Calculated properties

## BaZnOS (space group Cmcm)
HSE06 results
calculated E_g (direct): 3.65 eV
calculated fundamental gap including spin–orbit effects: 3.40 eV
ρ: 5.31 g/cm³
energy above the lowest-energy combination of other phases: 2 meV atom⁻¹
measured: band gap = 3.9 eV (powder, diffuse reflectance)

## trigonal SrHf2N3 (space group P-3m1)
r²SCAN+rVV10 results
ρ: 10.23 g/cm³
energy above the lowest-energy combination of other phases: -15 meV atom⁻¹
E_coh: 6.76 eV per atom
electronic DOS g(E_F): 0.20 per eV per atom

## rhombohedral Zn2Ti3Nb2N4 (space group R-3m), (0001) face
r2SCAN results
WF: 4.28 eV

## hexagonal Y2Zr7N10 (space group P63/mmc)
r2SCAN results
magnetic moment: 0.00 μB per atom